First-principles data

monoclinic GeBiSbTe4 in Pm, atomically thin sheet, layer number N = 1 | DFT-HSE06 | calculated smallest direct gap 0.807 eV; vs expt.: bulk GeBiSbTe4 (trigonal, R-3m): band gap = 0.2 eV
CaAl2Si2, (11-20)-oriented film, ~8 Å thick, outermost Ca replaced by Sr | DFT-PBEsol | ionization energy 3.30 eV
rhombohedral ScAlN2 in R-3m, (10-10) facet, thickness t = 5.3 Å | DFT-PBE | mean distance to the nearest neighbour 1.908 Å | distance between the film's outermost nuclei 4.386 Å | shortest distance between two atoms 1.801 Å
hexagonal ZnSnN2 in P-6m2, (11-20) facet, thickness t = 3.6 Å | MACE-MPA-0 (machine-learned potential) | surface energy 1.07 J/m²
hexagonal Na3Sb in P63/mmc, (0001) surface, 14.3 Å film | MACE-MPA-0 (machine-learned potential) | surface energy 0.25 J/m²
monoclinic Zn2SSe in Cm | DFT-PBE | volume 21.9 Å³ per atom
monoclinic Sn2Ge2SSe3 in Pm, neutral missing Ge atom (site 2 of 4), supercell of 32 atoms | r2SCAN+rVV10 | mean outward shift of the defect site's first shell of neighbours 0.128 Å | largest shift of a host atom 0.574 Å
rhombohedral Mg2SnGeO6 in R3, neutral missing Sn atom, 40-atom cell, μi = μi(pure element) | PBE+D3(BJ) (remark: doubtful: it includes the strain energy of another functional's geometry) | formation energy 10.53 eV
monoclinic Hf3SSe5 in Cm | HSE06@PBE | calculated smallest direct gap 1.480 eV
monoclinic Pd2Ni3Ir3Si8 in Cm | DFT-PBEsol | density 9.221 g/cm³ | mean distance to the nearest neighbour 2.342 Å | lattice constant a 10.76 Å | lattice constant b 6.650 Å | lattice constant c 8.033 Å | β of the conventional cell 131.8 °
tetragonal NaLiCl2 in P4/mmm, (110) facet, thickness t = 10.7 Å | DFT-PBEsol | mean distance to the nearest neighbour 2.576 Å | distance between the film's outermost nuclei 8.357 Å | shortest distance between two atoms 2.433 Å
rhombohedral NaNbO3 in R3c, (11-20) facet, thickness t = 11.0 Å | DFT (LDA) | ionization energy 6.69 eV
hexagonal-diamond Ge in P63/mmc, N substituting for Ge, under -2% of biaxial strain in the (0001) plane, 25% N | PBE0 | calculated gap between filled and empty levels 0.000 eV
orthorhombic ZrTiSi2 in Pmn21 | DFT-PBE | density of states within about 0.2 eV of the Fermi level 0.309 states/eV per atom
TiW6 in C2/m | DFT-r2SCAN | density of states within about 0.2 eV of the Fermi level 0.466 states/eV per atom
alpha-V2O5 in Pmmn | PET-OMat-S+D3(BJ) (machine-learned potential) | volume 13.0 Å³ per atom; vs expt.: volume = 12.91 Å³/atom (diffraction)
zinc blende AlSb | PET-MAD-S 1.6 (machine-learned potential) | volume 29.6 Å³ per atom; vs expt.: volume = 28.86 Å³/atom (diffraction)
monoclinic CaAs3 in C2/m | optB88-vdW | formation energy -0.59 eV per atom
orthorhombic SrCaGe in Pnma | PET-OMat-S (machine-learned potential) | volume 31.0 Å³ per atom; vs expt.: volume = 30.77 Å³/atom (diffraction)
rhombohedral CdCl2 in R-3m | PBE0@PBE | calculated smallest direct gap 5.681 eV; vs expt.: band gap = 6.4 eV (single crystal, near-normal-incidence reflectance)
RuNiAl3 in I4mm, neutral Ru-on-Ni antisite, 25-atom cell, from the pure elements | DFT-PBEsol | formation energy -0.21 eV
monoclinic Ga3AlP2Sb2 in Cm, neutral missing Sb atom (next to 2 Al and 2 Ga), supercell of 32 atoms | DFT-r2SCAN | mean outward shift of the defect site's first shell of neighbours -0.207 Å | largest shift of a host atom 0.674 Å
orthorhombic HgSbS2Cl in Pnma | PET-OMat-S+D3(BJ) (machine-learned potential) | formation energy -0.52 eV per atom
trigonal B3As2Sb in P3m1, (11-20) facet, thickness t = 7.0 Å | PW91 (remark: doubtful: it includes the strain energy of another functional's geometry) | surface energy 1.20 J/m²